DFT results

compound	symmetry	functional	remark	volume per atom [A^3/atom]	measured
ZnAg₆O₈	Fm3̄m, No. 225	r2SCAN	-	15.5	-
Sn₃In₄O₁₂	P1, No. 1	MACE-MPA-0 (machine-learned potential)	-	12.6	-
arsenic triselenide	Pnma, No. 62	r2SCAN+D3(BJ)	-	24.7	As2Se3 (P21/c): volume 25.93 Å³/atom (diffraction)
V2B3	Cmcm	PBEsol	-	8.2	volume 8.41 Å³/atom (diffraction)
HgCu₂SiSe₂Te₂	Fmm2, No. 42	r2SCAN	-	25.3	-
SnPb₄Se₃S₂	Cm, No. 8	PBEsol	-	26.9	-
BaAuGe2	Cmcm	PET-MAD-S 1.6 (machine-learned potential)	-	24.6	-
MgAg2Cu	I-4m2	r2SCAN	-	16.0	-
In₅P₂AsSb₂	Imm2, No. 44	PBEsol	-	29.3	-
Cd2Hg2SSe3	Amm2	r2SCAN	-	28.4	-
Cu₂Ca₂Si	C2/c, No. 15	r2SCAN+D3(BJ)	-	19.0	-
La3Ni2N3P2	I4/mmm	PET-OMat-S (machine-learned potential)	-	15.6	-
MgBaS₂	Pnma, No. 62	HSE06	-	26.3	-
VCo2Si3	R3m	r2SCAN	-	12.9	-
MoYN₃	C2/c, No. 15	PBEsol	-	14.4	-
HfZrNb2N4	P3m1	r2SCAN+D3(BJ)-ATM	-	11.1	-
ZrHfS₂Se₂	Pm, No. 6	rVV10	-	24.4	-
HgS	Pmmn	Stillinger-Weber (force field)	-	28.9	HgS (F-43m): volume 25.05 Å³/atom (diffraction)
AlRu₃Nb₂	P4/mmm, No. 123	r2SCAN	-	15.0	-
rhombohedral strontium uranate	-	HSE06	-	13.5	-
Zr2WSi2	P4/mbm	PET-OMAD-S (machine-learned potential)	-	16.7	-
CoFe₇	Fm3̄m, No. 225	PBEsol	doubtful	10.0	-
Ca2LaYIr2Zn2	C2	SevenNet-l3i5 (machine-learned potential)	-	24.2	-
Ga₂Ru	Fddd, No. 70	HSE06	-	14.0	-
MgCdHgTe3	Cm	HSE06	-	34.8	-
LiKTe	P4/nmm, No. 129	PET-OMat-S (machine-learned potential)	-	30.4	volume 30.12 Å³/atom (diffraction)
Ag₂GeTe₃	Cmc2₁, No. 36	r2SCAN	-	31.4	-
Al₈Cu₂Ni₂WRu₃	Fmmm, No. 69	PET-OMat-S (machine-learned potential)	-	13.4	-
RuLaSbO₆	P312, No. 149	r2SCAN	-	13.9	-
CoNb₃Hf₃Sb₂	P6̄2m, No. 189	r2SCAN	-	19.2	-
NbTl2F4	Fmmm	PBEsol	-	24.0	-
Bi2Te2S	C2/m	rev-vdW-DF2	-	31.7	Bi2Te2S (R-3m): volume 32.29 Å³/atom (diffraction)